First-principles data

Zn2CdMg2S5 (space group #119) by DFT-HSE06 => calculated smallest direct gap 3.38 eV, calculated SOC-corrected band gap 3.36 eV
Zn3TeSe2 (space group #9) by DFT-HSE06 => calculated smallest direct gap 2.13 eV, D_calc 5.33 g/cm³, ΔE vs. competing phases 15 meV per atom
Al3GaAs4 (space group #215) by HSEsol => calculated smallest direct gap 2.00 eV, calculated SOC-corrected band gap 1.78 eV, D_calc 4.16 g/cm³, ΔE vs. competing phases 3 meV per atom [experiment: Ga0.25Al0.75As (alloy, F-43m): smallest direct gap 2.42 eV (300 K, Schottky barrier photoresponse), band gap 2.0 eV (300 K, indirect, Schottky barrier photoresponse)]
As2S2O9 (space group #14) by DFT-HSE06 => calculated smallest direct gap 6.03 eV
USrBa2O6 (space group #148) by DFT-HSE06 => calculated smallest direct gap 4.21 eV
jeppeite (Ti6K2O13) (space group #12) by r2SCANh => calculated smallest direct gap 4.28 eV, D_calc 3.60 g/cm³, ΔE vs. competing phases -21 meV per atom [experiment: band gap 3.5 eV (powder), density 3.3 g/cm³ (single crystal, 298 K)]
ScBi3O6 (space group #148) by DFT-HSE06 => calculated smallest direct gap 3.57 eV
C (space group #71) by DFT-HSE06 => calculated smallest direct gap 1.55 eV [experiment: C (diamond, Fd-3m): smallest direct gap 7.12 eV (onset of direct absorption, natural diamond, optical absorption)]
YBiO3 (space group R3c) by DFT-r2SCAN => calculated smallest direct gap 3.84 eV [experiment: YBiO3 (defective fluorite-type cubic, Fm-3m): smallest direct gap 3.6 eV (film, spectroscopic ellipsometry and optical transmission)]
BaLaGaO4 (space group P212121) by DFT-HSE06 => calculated smallest direct gap 5.66 eV
AgIn3P2Te2 (space group P-4m2) by DFT-HSE06 => calculated smallest direct gap 0.71 eV, D_calc 5.40 g/cm³, ΔE vs. competing phases 29 meV per atom
Ti2In2O7 (space group #227) by DFT-HSE06 => calculated smallest direct gap 2.28 eV, calculated SOC-corrected band gap 2.06 eV, D_calc 5.96 g/cm³, ΔE vs. competing phases 126 meV per atom
ScInTe3 (space group R3m) by DFT-HSE06 => calculated smallest direct gap 1.41 eV, calculated SOC-corrected band gap 0.90 eV
ZnHoCsTe3 (space group #63) by DFT-HSE06 (remark: 4f levels left out) => calculated smallest direct gap 2.14 eV [experiment: band gap 2.12 eV (approximate value)]
Mg2ZnS3 (space group Cc) by DFT-HSE06 => calculated smallest direct gap 4.07 eV, D_calc 2.67 g/cm³, ΔE vs. competing phases 22 meV per atom
Cd2K2Si2O7 (space group #162) by PBE0 => calculated smallest direct gap 5.50 eV, calculated SOC-corrected band gap 5.10 eV, D_calc 4.60 g/cm³, ΔE vs. competing phases 22 meV per atom
Bi2CaO5 (space group #61) by DFT-HSE06 => calculated smallest direct gap 1.72 eV
Bi3SbSe6 (space group P21/m) by DFT-HSE06 => calculated smallest direct gap 1.50 eV
ScSbS3 (space group #62) by DFT-HSE06 => calculated smallest direct gap 2.25 eV, D_calc 3.68 g/cm³, ΔE vs. competing phases -2 meV per atom
Ga8GeO14 (space group #26) by DFT-HSE06 => calculated smallest direct gap 3.39 eV, calculated SOC-corrected band gap 3.38 eV
Sn2Mg2AsP3 (space group #5) by HSE06+D3 => calculated smallest direct gap 2.11 eV, D_calc 3.84 g/cm³, ΔE vs. competing phases 34 meV per atom
AgK5I4 (space group #139) by DFT-HSE06 => calculated smallest direct gap 2.39 eV
ZnCu2SiTe3S (space group #8) by DFT-HSE06 => calculated smallest direct gap 1.30 eV
Sc3VO6 (space group Ia-3) by r2SCAN+U => calculated smallest direct gap 1.76 eV
CsErSiS4 (space group P212121) by HSEsol (remark: 4f levels left out) => calculated smallest direct gap 3.94 eV, calculated SOC-corrected band gap 3.88 eV
YTiSbO6 (space group P312) by DFT-HSE06 => calculated smallest direct gap 4.79 eV, calculated SOC-corrected band gap 4.64 eV
SnBeCu2Te4 (space group #82) by HSE06+D3 => calculated smallest direct gap 1.20 eV, D_calc 6.17 g/cm³, ΔE vs. competing phases -1 meV per atom
GaIn2Ag3Se6 (space group #5) by DFT-HSE06 => calculated smallest direct gap 1.09 eV, D_calc 5.58 g/cm³, ΔE vs. competing phases 2 meV per atom
Ti4PbCa3O12 (space group #6) by DFT-HSE06 => calculated smallest direct gap 2.99 eV, calculated SOC-corrected band gap 2.92 eV
Zn2CdTe3 (space group #44) by DFT-HSE06 => calculated smallest direct gap 1.90 eV
InLiSiO4 (space group #62) by DFT-HSE06 => calculated smallest direct gap 5.12 eV, calculated SOC-corrected band gap 5.10 eV, D_calc 4.59 g/cm³, ΔE vs. competing phases -8 meV per atom
Al2CuAgS4 (space group #121) by DFT-HSE06 => calculated smallest direct gap 2.62 eV